1. BaLaNiSe3 in Cmcm: HSE06 hybrid DFT calculated energy gap 1.39 eV
2. SrY<sub>3</sub>Se<sub>4</sub> in Cmmm, orthorhombic: r2SCAN+rVV10 imaginary part of the interband dielectric function at 3 eV 0.80, imaginary part of the interband dielectric function at 5 eV 6.1
3. Rb<sub>3</sub>MoF<sub>6</sub> in P2<sub>1</sub>/c, monoclinic: r2SCAN+U magnetic moment per atom 0.30 μB per atom
4. CsAuSiSe3 in C2/m: r2SCAN+rVV10 energy above the convex hull 8 meV per atom, cohesive energy per atom 3.68 eV/atom, theoretical density 5.27 g cm⁻³, E<sub>form</sub> (SOC) -0.750 eV/atom
5. Ce<sub>3</sub>Ni<sub>2</sub>Si<sub>8</sub> in Cmmm, orthorhombic: r2SCAN meta-GGA distance between the nearest nickel and silicon atoms 2.29 Å, shortest Si–Si bond length 2.37 Å, distance between the nearest cerium and silicon atoms 3.12 Å
6. Ba<sub>3</sub>Mn<sub>2</sub>PtO<sub>9</sub> in R-3m, rhombohedral: r2SCAN+U average Ba Bader charge 1.63 e, average Mn Bader charge 1.96 e, average Pt Bader charge 1.45 e, average O Bader charge -1.14 e
7. Sr<sub>2</sub>GeO<sub>4</sub> in I4/mmm, tetragonal: r2SCAN meta-GGA electron effective mass 0.43 m0
8. Li₆CuB₄O₁₀ in #2: HSE06 hybrid DFT calculated energy gap 4.30 eV
9. LuSbI<sub>6</sub> in C2, monoclinic: r2SCAN+rVV10 shifted to the HSE06 gap index of refraction at 589 nm for light polarized perpendicular to the ab-plane 2.57, RI at 589 nm (along b) 2.69, refractive index n<sub>a</sub> at 589 nm 2.69
10. Sc<sub>4</sub>Mg<sub>3</sub>Au in P4/mmm, tetragonal: r2SCAN meta-GGA elastic stiffness constant C<sub>11</sub> 92.9 GPa, elastic stiffness constant C<sub>12</sub> 52.2 GPa, elastic stiffness constant C<sub>13</sub> 50.8 GPa, elastic stiffness constant C<sub>33</sub> 69.4 GPa, elastic stiffness constant C<sub>44</sub> 54.5 GPa, elastic stiffness constant C<sub>66</sub> 56.4 GPa
11. Sc<sub>6</sub>Ir<sub>5</sub>In in Immm, orthorhombic: r2SCAN meta-GGA Sc 3d PDOS per atom integrated over occupied states 1.9, normalized first moment of the occupied Sc 3d projected density of states about E<sub>F</sub> -2.81 eV, Ir 5d PDOS per atom integrated over occupied states 8.1, normalized first moment of the occupied Ir 5d projected density of states about E<sub>F</sub> -3.04 eV, In 5s PDOS per atom integrated over occupied states 1.2, normalized first moment of the occupied In 5s projected density of states about E<sub>F</sub> -6.63 eV
12. C<sub>18</sub>H<sub>22</sub>I<sub>2</sub>N<sub>2</sub>O<sub>7</sub> in C2, monoclinic: r2SCAN+rVV10 N 2p PDOS per atom integrated over occupied states 3.9, VBM-referenced center of mass of the occupied N 2p partial DOS -8.13 eV, I 5p PDOS per atom integrated over occupied states 4.9, VBM-referenced center of mass of the occupied I 5p partial DOS -1.62 eV
13. ScRhGa3 in Pm-3m: r2SCAN meta-GGA DOS(E<sub>F</sub>) 0.40 per eV per atom
14. Pb5O4(SO4) in P21/c: r2SCAN with spin–orbit coupling E<sub>g</sub> (r2SCAN+SOC) 2.78 eV
15. CaGe2S4 in Pnma: r2SCAN meta-GGA m<sub>h</sub>* along a 0.69 m0, hole effective mass along the c axis 1.2 m0, m*<sub>h</sub>,b 3.8 m0
16. Heusler Ni<sub>2</sub>CuSn: r2SCAN meta-GGA V/N 12.9 Å3/atom; vs expt.: volume = 13.05 Å³/atom (diffraction)
17. MgCrRh2 in Fm-3m: r2SCAN meta-GGA heat of formation -0.31 eV/atom
18. Ba<sub>4</sub>In<sub>2</sub>O in P2<sub>1</sub>/m, monoclinic: r2SCAN meta-GGA average QTAIM atomic volume of Ba 36.3 Å3, average QTAIM atomic volume of In 61.5 Å3, average QTAIM atomic volume of O 18.7 Å3
19. Ti5Sn3As in P63/mcm: r2SCAN meta-GGA average interband ε₂ between 800 and 2500 nm 33
20. bcc Dy: r2SCAN meta-GGA (remark: 4f levels left out) calculated energy gap 0.00 eV; vs expt.: Dy (phase not stated): band gap = 0 eV (metallic, no gap)
21. Ni<sub>5</sub>As in Cmmm, orthorhombic: r2SCAN meta-GGA bare intraband plasma frequency ħω_p 4.15 eV, smallest principal Drude plasma energy ħω_p 3.77 eV, lowest plasmon excitation energy 18.40 eV, −ε<sub>1</sub>/ε<sub>2</sub> at 633 nm 0.42, percentage of solar radiation absorbed by an opaque slab 33 %, T<sub>vis</sub> of a 10 nm film 20 %
22. Li<sub>8</sub>HgGa<sub>2</sub> in R-3m, rhombohedral: r2SCAN meta-GGA DOS(E<sub>F</sub>) 0.35 per eV per atom
23. Sr<sub>5</sub>Nb<sub>4</sub>O<sub>15</sub> in P-3m1, trigonal: r2SCAN meta-GGA splitting of the top two valence bands 0.00 eV
24. Cs2Ag2VTe4 in C222: HSE06 hybrid DFT calculated min. direct gap 1.09 eV
25. Na3GdBr3Cl3 in R3: r2SCAN+rVV10 net magnetization 0.29 T
26. InPO<sub>4</sub>·H<sub>2</sub>O in P-1, triclinic: r2SCAN meta-GGA average QTAIM atomic volume of In 11.4 Å3, average QTAIM atomic volume of H 1.5 Å3, average QTAIM atomic volume of P 2.8 Å3, average QTAIM atomic volume of O 15.1 Å3
27. Y<sub>5</sub>ZnS<sub>4</sub> in I4/m, tetragonal: r2SCAN meta-GGA average QTAIM atomic volume of Y 15.7 Å3, average QTAIM atomic volume of Zn 30.9 Å3, average QTAIM atomic volume of S 27.4 Å3
28. CaHg<sub>3</sub>F<sub>8</sub> in Pm-3m, cubic: r2SCAN meta-GGA splitting of the top two valence bands 0.00 eV
29. KAg<sub>3</sub>Br<sub>6</sub> in Cmmm, orthorhombic: r2SCAN+rVV10 width of the hyperbolic frequency range 0.21 eV, average interband ε₂ between 800 and 2500 nm 6.0
30. Ti<sub>5</sub>Sb<sub>3</sub>Se in P6<sub>3</sub>/mcm, hexagonal: r2SCAN meta-GGA Sb-site V<sub>zz</sub> 16.1 ×10²¹ V/m², quadrupole asymmetry parameter for antimony 0.07, absolute value of the nuclear quadrupole coupling constant of antimony 212 MHz, max. NQR freq. (Sb) 63.4 MHz, Se-site V<sub>zz</sub> -3.56 ×10²¹ V/m², quadrupole asymmetry parameter for selenium 0.00
31. CoPt<sub>6</sub>Cu in Fm-3m, cubic: r2SCAN with spin–orbit coupling Co orbital magnetic moment (spin quantization axis along a) 0.063 μ_B, Pt orbital magnetic moment (spin quantization axis along a) 0.040 μ_B, Cu orbital magnetic moment (spin quantization axis along a) 0.012 μ_B
32. ordered PtSb<sub>0.75</sub>As<sub>0.25</sub> in P-6m2, hexagonal: r2SCAN meta-GGA average QTAIM atomic volume of Pt 20.6 Å3, average QTAIM atomic volume of Sb 20.1 Å3, average QTAIM atomic volume of As 18.6 Å3